Calculated properties

DFT-r2SCAN run on ThZr2Co9 (space group R-3m) finished: formation energy = -0.1 eV per atom
r2SCANh run on chalcopyrite MgSiP2 (space group I-42d) finished: formation energy = -0.5 eV per atom
DFT-r2SCAN run on manganese sulfide (space group P6_3/mmc) finished: formation energy = -1.1 eV per atom [experiment: MnS (amorphous): formation enthalpy = -213.8 kJ/mol (298 K, pink precipitate)]
r2SCAN+U run on BaSm2NiO5 (space group Immm) finished: formation energy = -3.1 eV per atom
r2SCAN+rVV10 run on cubic potassium calcium chloride finished: formation energy = -2.6 eV per atom [experiment: KCaCl3 (orthorhombic, Pnma): formation enthalpy = -1244.3 kJ/mol, or -2.5793 eV/atom (298 K)]
DFT-r2SCAN run on wurtzite ZnS (space group P63mc) finished: formation energy = -1.0 eV per atom [experiment: ZnS (phase not stated): formation enthalpy = -206 kJ/mol (298 K)]
DFT-r2SCAN run on Fe17Ni12 (space group I-43m) finished: formation energy = 0.0 eV per atom
r2SCAN+rVV10 run on YGaTe3 (space group Cmc21) finished: formation energy = -1.0 eV per atom
r2SCAN+U run on 3R-LaCuO2 finished: formation energy = -2.6 eV per atom
DFT-r2SCAN run on SrCoGe3 (space group I4mm) finished: formation energy = -0.3 eV per atom
DFT-r2SCAN run on BaRh5As3 (space group Cmcm) finished: formation energy = -0.7 eV per atom
DFT-r2SCAN run on Th2N2Te (space group I4/mmm) finished: formation energy = -2.1 eV per atom
DFT-HSE06 run on zincblende cadmium oxide finished: formation energy = -1.0 eV per atom [experiment: CdO (cubic, Fm-3m): formation enthalpy = -258.4 kJ/mol, or -1.339 eV/atom (298 K)]
r2SCAN+rVV10 run on RbBeAs (space group P6_3/mmc) finished: formation energy = -0.5 eV per atom
DFT-r2SCAN run on Ca5Y3Se8 (space group R-3m) finished: formation energy = -2.2 eV per atom
DFT-r2SCAN run on La3V2N6 (space group I4/mmm) finished: formation energy = -1.5 eV per atom
r2SCAN+rVV10 run on Na2TlBi (space group Pmmn) finished: formation energy = -0.4 eV per atom
DFT-r2SCAN run on PtVO4 (space group I4_1md) finished: formation energy = -1.7 eV per atom
r2SCAN+U run on Li2Fe2Si4O11 (space group P-1) finished: formation energy = -2.7 eV per atom
DFT-r2SCAN run on half-Heusler NbCoSb (space group F-43m) finished: formation energy = -0.2 eV per atom
r2SCAN+rVV10 run on Li2CaI4 (space group C2/m) finished: formation energy = -1.5 eV per atom
DFT-r2SCAN run on Ti8ON7 (space group Fm-3m) finished: formation energy = -2.0 eV per atom
DFT-r2SCAN run on Cs2BeO2 (space group P2_1/c) finished: formation energy = -2.0 eV per atom
DFT-r2SCAN run on orthorhombic Ca3Mn2O7 (space group Cmc2_1) finished: formation energy = -2.7 eV per atom
DFT-HSE06 run on NbMoO4 (space group Cmmm) finished: formation energy = -2.3 eV per atom
DFT-r2SCAN run on NaSrAs (space group P-62m) finished: formation energy = -1.1 eV per atom
DFT-r2SCAN run on Sr2OF2 (space group P-3m1) finished: formation energy = -3.7 eV per atom
DFT-r2SCAN run on pseudobrookite-type magnesium dititanate finished: formation energy = -3.3 eV per atom [experiment: formation enthalpy = -2509 kJ/mol, or -3.251 eV/atom (298 K, NIST-JANAF thermochemical tables)]
r2SCAN+rVV10 run on Mg2ZnAs2 (space group P3m1) finished: formation energy = -0.6 eV per atom
DFT-r2SCAN run on Ca2PtSi2 (space group C2/m) finished: formation energy = -0.9 eV per atom
DFT-HSE06 run on wolframite InTaO4 (space group P2/c) finished: formation energy = -2.4 eV per atom
DFT-r2SCAN run on CuNi3O6 (space group P1) finished: formation energy = -0.9 eV per atom